| crystal | space group | system | theory | remark | result | measured |
|---|---|---|---|---|---|---|
| rock-salt lutetium mononitride | - | - | r2SCAN+rVV10 | - | volume per atom 13.1 Å³ per atom | volume 13.53 Å³/atom (diffraction) |
| PtNi3Ga4 | R3, No. 146 | - | PBEsol | - | D(E) averaged from about 0.2 eV below to about 0.2 eV above EF 0.326 states/eV per atom | - |
| WGe2SiO8 | C2, No. 5 | - | PET-OMat-S (machine-learned potential) | - | frequency of the lowest Γ-point optical mode (negative values denote imaginary frequencies) 35.12 cm⁻¹ | - |
| InGaAl2N4 | Cm, No. 8 | - | vdW-DF2 | - | volume per atom 13.0 Å³ per atom | - |
| In3GaAs4 | P-43m | - | PBE | - | K0 51 GPa | - |
| W2SiGe3 | Cm, No. 8 | - | revPBE | - | D(E) averaged from about 0.2 eV below to about 0.2 eV above EF 0.499 states/eV per atom | - |
| Ba3Ge2 | P4_32_12, No. 96 | same cell size and shape as Ba3Sn2 | PBEsol | doubtful: the gap is so narrow that the bands may be inverted | electron effective mass 0.48 m₀ | - |
| Nb5P6 | P6_3/mcm, No. 193 | - | LDA | - | computed band-gap energy 0.00 eV | - |